* yttrium ruthenium iron silicide Y<sub>2</sub>RuFeSi<sub>2</sub> (P-4m2), silicon-site germanium (Ge<sub>Si</sub>), 1 in every 8 substituted: PBEsol ΔE<sub>sub</sub> 0.35 eV
* intermetallic BaCaZn (C2/m), (110) facet, 8.5 Å thin film: PBEsol work function Φ 2.37 eV
* CrB-type MnB: SOGGA magnetic moment 0.88 Bohr magnetons per atom; vs experiment: saturation moment per atom = 0.77 μB (10 K, vibrating-sample magnetometry)
* indium arsenide InAs, indium-site platinum (Pt<sub>In</sub>), 1 in every 16 substituted: HSE06 (remark: doubtful: it includes the strain energy of another functional's geometry) ΔE<sub>sub</sub> 1.96 eV
* Zn<sub>5</sub>S<sub>2</sub>Te<sub>3</sub> (I-4m2): r²SCAN+rVV10 formation energy -0.68 eV per atom
* intermetallic Y<sub>6</sub>RuIn<sub>2</sub> (P-62m), neutral indium antisite on the ruthenium site (In<sub>Ru</sub>), periodic cell with 54 atoms: r2SCAN N(E) within ~0.4 eV of E<sub>F</sub> 1.150 states/eV per atom
* SnSi<sub>6</sub>Ge<sub>7</sub> (Cm), germanium-site carbon (C<sub>Ge</sub>) (site 7 of 7), 1 in every 21 substituted: DD-r²SCANH theoretical width of the largest electronic gap close to E<sub>F</sub> 0.775 eV, theoretical highest occupied to lowest unoccupied eigenvalue gap 0.775 eV
* CdInSbSe, (11-20) film, about 9 Å thick (on the ordered crystal's own axes), with P for the outermost Sb: mTASK theoretical band gap 2.10 eV
* potassium zinc antimonide K<sub>4</sub>ZnSb<sub>2</sub> (R-3m), (11-20) facet, 8.9 Å thin film: PBEsol electron affinity χ 2.62 eV
* indium gallium nitride In<sub>3</sub>GaN<sub>4</sub> (I-42m): PBEsol Hill shear modulus 62.54 GPa, VRH Young's modulus 164.2 GPa, C11 193.1 GPa, C12 122.8 GPa, C13 123.3 GPa, C33 190.2 GPa
* Cd<sub>7</sub>Se<sub>2</sub>Te<sub>5</sub> (R3m), neutral hydrogen interstitial (H<sub>i</sub>), periodic cell with 42 atoms: r²SCANh theoretical width of the largest electronic gap close to E<sub>F</sub> 0.656 eV, theoretical highest occupied to lowest unoccupied eigenvalue gap 0.000 eV; vs experiment: Cd7Se2Te5 (alloy, F-43m): band gap = 1.39 eV (film, 295 K, band-edge)
* intermetallic Nb<sub>8</sub>Pd, (001) slab, slab thickness ca. 14 Å, Miller indices {110} in the underlying cubic lattice, Ta substitution at the outermost Nb positions: LDA N(E) within ~0.2 eV of E<sub>F</sub> 1.016 states/eV per atom
* intermetallic PdAuIn<sub>2</sub> (P-3m1): PBEsol theoretical band gap 0.00 eV
* L12-ordered CuAu<sub>3</sub>: WC (remark: doubtful) N(E) within ~0.2 eV of E<sub>F</sub> 0.248 states/eV per atom
* wolframite-type WMgO<sub>4</sub>, magnesium-site rhenium (Re<sub>Mg</sub>), 1 in every 4 substituted: LDA (remark: doubtful: it includes the strain energy of another functional's geometry) ΔE<sub>sub</sub> 6.16 eV
* intermetallic La<sub>2</sub>Pd<sub>4</sub>Ga<sub>3</sub>Al (P-4m2), neutral palladium vacancy (V<sub>Pd</sub>) (site 3 of 3), 30-atom cell, μ<sub>i</sub> = μ<sub>i</sub>(pure element): PBEsol defect formation enthalpy ΔH<sub>f</sub> 2.13 eV
* intermetallic Sc<sub>3</sub>RuGa<sub>2</sub>Zn<sub>3</sub> (P-62m): r2SCAN N(E) within ~0.4 eV of E<sub>F</sub> 0.733 states/eV per atom, Hill shear modulus 34.58 GPa, VRH Young's modulus 92.62 GPa, C11 130.1 GPa, C12 71.20 GPa, C13 84.20 GPa
* intermetallic Ti<sub>6</sub>Pt<sub>7</sub>Al<sub>16</sub> (Fm-3m), aluminum-site lead (Pb<sub>Al</sub>) (13-fold site), 1 in every 16 substituted: r2SCAN lattice parameter a 12.28 Å, avg. dopant–NN distance (13 neighbors) 2.990 Å, relative change in volume per atom 2.944 %
* YPSe (Cm), phosphorus-site carbon (C<sub>P</sub>) (site 1 of 2), 1 in every 10 substituted: r2SCAN theoretical highest occupied to lowest unoccupied eigenvalue gap 0.000 eV
* SnS (P212121): r2SCAN formation energy -0.49 eV per atom; vs experiment: SnS (Pnma): formation enthalpy = -0.5203 eV/atom (298 K, marked uncertain)
* intermetallic Sc<sub>2</sub>FeCo<sub>3</sub> (R-3m): PBEsol N(E) within ~0.4 eV of E<sub>F</sub> 1.069 states/eV per atom, near-E<sub>F</sub> spin polarization -24.55 %, maximum local spin moment 1.933 Bohr magnetons
* KMnF4 (P21/c), (010) surface, 11.5 Å film: r²SCAN+rVV10 theoretical band gap 1.53 eV
* intermetallic InSn<sub>2</sub>, (001) slab, ≈7 Å thick, Sn → Pb substitution at the outermost Sn sites: PBEsol+SOC (remark: doubtful) N(E) within ~0.2 eV of E<sub>F</sub> 0.559 states/eV per atom
* Bi2TeSeS (C2/m): HSE06+D3 average distance between Te and its 3 nearest neighbours 3.012 Å, average distance between Se and its 3 nearest neighbours 2.836 Å